Formula & Space group & Case & Method & Remark & Result & expt. \\
\hline
zinc-blende CuO & - & uniaxial [110] strain of +1.2% & MACE-MPA-0 (machine-learned potential) & without LO-TO splitting & highest-frequency Γ mode without LO–TO splitting 301 1/cm & unstrained CuO (monoclinic (tenorite), C2/c): highest zone-centre phonon 625 cm⁻¹ (powder, 300 K, Raman spectroscopy) \\
In2AlN2Sb & P3m1 & - & PBEsol & doubtful & density of electronic states g(E) within roughly 0.4 eV on either side of the Fermi level 0.203 states/eV per atom & - \\
InB3N3As & P3m1 & - & WC & - & density of electronic states g(E) within roughly 0.2 eV on either side of the Fermi level 0.162 states/eV per atom & - \\
Bi2SSe2 & R-3m, No. 166 & - & HSE06+D3 & - & calculated lowest direct band-gap energy E_dir 0.903 eV & - \\
WMoN & P2/m, No. 10 & - & mBEEF & - & density of electronic states g(E) within roughly 0.2 eV on either side of the Fermi level 0.540 states/eV per atom & - \\
NiAg & R-3m & - & LDA & doubtful: it includes the strain energy of another functional's geometry & heat of formation 0.23 eV atom⁻¹ & - \\
Cs4Au3Ag & Pmm2, No. 25 & - & PBEsol & - & average volume per atom 38.6 A^3/atom & - \\
Cu7Si & Fm-3m, No. 225 & uniaxial [110] strain of -1% & r²SCAN & - & lowest ω_opt(Γ) (< 0 if imaginary) 84.90 1/cm & - \\
Fr2KSbH2F4 & I4/mmm, No. 139 & - & r2SCAN+D4 & - & heat of formation -1.83 eV atom⁻¹ & - \\
1T-HfS2 & - & +1% (0001) biaxial strain & HSE06+D3(BJ) & - & calculated lowest direct band-gap energy E_dir 2.608 eV; energy difference ΔE with respect to the unstrained lattice 2.208 meV/atom; average in-plane stress (tensile positive) 1.811 GPa & - \\
Cs2Li2ThO4 & C2/m, No. 12 & - & MACE-MPA-0 (machine-learned potential) & without LO-TO splitting & highest-frequency Γ mode without LO–TO splitting 542 1/cm & - \\
GaGeO3 & P-31m, No. 162 & - & PBEsol & - & G_Hill 57.94 GPa; Young's modulus E in the Hill approximation 151.1 GPa; elastic constant C11 280.4 GPa; elastic constant C12 97.63 GPa; elastic constant C13 68.07 GPa & - \\